Simulation summary

r2SCAN predicts that (H3O)Cs3(SO4)2·H2O [P1] has a calculated band gap of 5.52 eV. HSE06 gives Ba3CaSe4 [P-3m1] a calculated lowest direct bandgap of 2.45 eV. r²SCAN+rVV10 gives Hf2NiTe2 [P6_3/mmc] a density ρ of 8.98 g/cm^3, an energy above the convex hull of competing phases of 354 meV atom⁻¹, a cohesive energy per atom of 5.09 eV per atom and a density of states at the Fermi level of 0.34 per eV per atom. PBE0 gives F6HfMg [P4/mmm] a formation energy from the elements of -3.81 eV per atom. r²SCAN+rVV10 gives BiFe2LaO6 [R3] a density ρ of 7.63 g/cm^3, an energy above the convex hull of competing phases of 10 meV atom⁻¹ and a cohesive energy per atom of 5.56 eV per atom. r2SCAN predicts that Sr2TaWO6 [I4/m] has a calculated band gap of 0.00 eV. vdW-DF-cx predicts that I2La2Te [P-3m1] has a density ρ of 5.79 g/cm^3 and a density of states at the Fermi level of 0.58 per eV per atom. r2SCAN gives F6MgPb2 [I4/mmm] a density ρ of 7.59 g/cm^3, an energy above the convex hull of competing phases of 7 meV atom⁻¹ and a cohesive energy per atom of 4.38 eV per atom. HSE06 predicts that BiCdIO2 [Cmcm] has a calculated lowest direct bandgap of 2.74 eV. Experiment gives BiCdIO2 (alloy, I4/mmm) a band gap of 2.52 eV (nanostructure, optical absorption edge). r²SCAN+U+rVV10 gives Ca2Fe5O10 [C2/m] (remark: the magnetic order is undecided) a magnetic moment per atom of 0.00 Bohr magnetons per atom. r²SCAN+U gives CrO8Tl3 [I-42m] a maximum magnetic moment on an individual atom of 1.11 μ_B, a μ0M of 0.00 T and an energy by which FM order is favored over the best competing order of -1 meV per magnetic atom. PBE predicts that Cr2KO4 [P2_1/m] has a calculated band gap of 0.00 eV. r2SCAN gives TiCr2H6 [Immm] (no spin) a density ρ of 4.81 g/cm^3, a cohesive energy per atom of 2.92 eV per atom and a density of states at the Fermi level of 0.65 per eV per atom. r2SCAN gives HZr [Pm-3] a magnetic moment per atom of 0.00 Bohr magnetons per atom. r²SCAN+rVV10 gives Tl2Cd2Te3 [Imm2] a density ρ of 7.35 g/cm^3, an energy above the convex hull of competing phases of 12 meV atom⁻¹ and a cohesive energy per atom of 2.55 eV per atom. r²SCAN+rVV10 gives Br4Tc [I4/mmm] a density ρ of 4.93 g/cm^3, an energy above the convex hull of competing phases of 253 meV atom⁻¹, a cohesive energy per atom of 2.83 eV per atom and a density of states at the Fermi level of 0.41 per eV per atom.